Calculated properties

formula & space group & system & theory & remark & result & observed \\
\hline
BiSnTe$_{3}$ & P2$_{1}$/m & - & HSE06 & doubtful: it includes the strain energy of another functional's geometry & E$_{form}$ -0.20 eV/atom & - \\
NiCoSi$_{2}$ & Pmm2 & 1 + 1 superlattice & HSE06 & - & magnetic moment 0.15 μ_B/atom & - \\
NbTi & Pmmn & - & MACE-MPA-0 (machine-learned potential) & - & V/N 17.7 Å3/atom & - \\
Ti2ZnO & Cmcm & - & r2SCAN & - & V/N 12.5 Å3/atom & - \\
CuCoF$_{4}$ & P$\bar{4}$2$_{1}$m & 2 + 2 superlattice & vdW-DF-cx & doubtful: the run may have ended in a false, metastable or unconverged electronic or spin state & DOS within ~0.4 eV of E$_{F}$ 0.992 states/eV per atom; spin polarisation near the Fermi level -42.14 %; maximum spin magnetic moment on a single atom 2.738 μ_B & - \\
CaYSeS & P4/mmm & 3 + 3 superlattice & r2SCAN & - & E$_{form}$ -2.25 eV/atom & - \\
Cd$_{2}$SeS & P3m1 & 1 + 1 superlattice & r2SCAN & - & B$_{0}$ 56 GPa & - \\
Ti2AlO & P63/mmc & - & SevenNet-0 (machine-learned potential) & - & E$_{form}$ -1.41 eV/atom & - \\
NiAs-type AlAs & P63/mmc & - & HSE06 & - & DOS within ~0.4 eV of E$_{F}$ 0.163 states/eV per atom & - \\
AlPd$_{2}$Ca & Pmmn & - & MACE-MPA-0 (machine-learned potential) & - & polycrystalline shear modulus in the Voigt-Reuss-Hill approximation 19.54 GPa; isotropic Young's modulus in the Voigt–Reuss–Hill (VRH) scheme 51.10 GPa; highest Γ-point phonon frequency of the simulation cell 291.8 cm^-1; Poisson's ratio (Hill) 0.308; longitudinal wave velocity of the polycrystalline aggregate 3.523 km s⁻¹; transverse elastic wave velocity in the polycrystal 1.857 km s⁻¹ & - \\
PdGa & Pm-3m & - & rev-vdW-DF2 & - & calculated band gap 0.00 eV & - \\
Sc$_{4}$As$_{2}$BiSb & R$\bar{3}$m & 2 + 2 superlattice & vdW-DF3-opt2 & doubtful: it includes the strain energy of another functional's geometry & E$_{form}$ -1.14 eV/atom & - \\
InAlCu$_{2}$Br$_{8}$ & C2 & 2 + 2 superlattice & HSE06 & - & calculated band gap 3.11 eV & - \\
Ca$_{2}$SiGeO$_{6}$ & R$\bar{3}$m & 2 + 2 superlattice & PBEsol & - & Debye temperature Θ$_{D}$ from the average sound velocity 843.1 K & - \\
RuBC & Pmm2 & 1 + 1 superlattice & TM & - & calculated band gap 0.00 eV & - \\
Sc4InGaS2 & P-6m2 & 1 + 1 superlattice & PBEsol+SOC & - & DOS within ~0.4 eV of E$_{F}$ 0.567 states/eV per atom & - \\
Al$_{5}$Cu & P4/mmm & - & PET-MAD-S 1.6 (machine-learned potential) & - & E$_{form}$ -0.07 eV/atom & - \\
NiCoPt$_{4}$ & P4/mmm & 1 + 1 superlattice & PBEsol & - & calculated density 18.27 g/cc; average nearest-neighbour interatomic distance 2.593 Å; unit-cell parameter a 2.707 Å; c 11.14 Å; mean bond length at the Ni site for 12-fold coordination 2.628 Å; mean bond length at the Co site for 12-fold coordination 2.635 Å & - \\
Ba$_{2}$H$_{2}$O$_{2}$BrCl & P3m1 & 1 + 1 superlattice & HSE06 & - & calculated density 3.839 g/cc; average nearest-neighbour interatomic distance 1.913 Å; unit-cell parameter a 4.459 Å; c 10.65 Å; mean bond length at the Br site for 13-fold coordination 3.487 Å; mean bond length at the Cl site for 13-fold coordination 3.368 Å & - \\
rock-salt cadmium monoxide & - & - & SevenNet-0 (machine-learned potential) & - & V/N 13.7 Å3/atom & volume = 12.95 Å³/atom (diffraction) \\
InZrHfN & P2/m & 1 + 1 superlattice & vdW-DF2 & - & DOS within ~0.4 eV of E$_{F}$ 0.400 states/eV per atom & - \\
Pt2Rh2CuAl3 & Pmmm & 3 + 3 superlattice & PBEsol+DMFT & - & largest paramagnetic-state d-shell local moment at long times 0.057 μ_B; largest instantaneous d-shell magnetic moment 1.137 μ_B; quasiparticle mass enhancement factor m*/m$_{b}$ 1.057 & - \\
RhZr$_{2}$ & I4/mmm & - & RPA@PBEsol & doubtful: it includes the strain energy of another functional's geometry & E$_{form}$ -0.57 eV/atom & - \\
Pt$_{2}$NiCo & Pmmm & 1 + 1 superlattice & r2SCAN & doubtful: it includes the strain energy of another functional's geometry & E$_{form}$ -0.14 eV/atom & - \\
Ga$_{2}$HgAgO$_{4}$ & P$\bar{6}$m2 & - & LDA & - & calculated band gap 0.00 eV & - \\
Sc$_{3}$AsS$_{2}$ & Immm & - & r2SCAN & - & E$_{form}$ -1.97 eV/atom & - \\
In$_{2}$Mg$_{4}$Rh$_{3}$Pt$_{3}$ & Pmma & 2 + 2 superlattice & r2SCAN & - & V/N 15.7 Å3/atom & - \\
Ta3Rh & Pm-3n & - & PBEsol & - & V/N 16.7 Å3/atom & - \\
Y2AuMg & Fm-3m & - & PET-OMat-S (machine-learned potential) & - & V/N 24.9 Å3/atom & - \\
GaRhMo$_{6}$ & Pm$\bar{3}$ & - & PBEsol & - & E$_{form}$ -0.10 eV/atom & - \\
Ti2Ta2C3 & C2/m & - & PET-OMAD-S (machine-learned potential) & - & E$_{form}$ -0.84 eV/atom & - \\
InFe$_{2}$ & P$\bar{3}$m1 & - & HSE06 & doubtful: it includes the strain energy of another functional's geometry & E$_{form}$ 0.16 eV/atom & - \\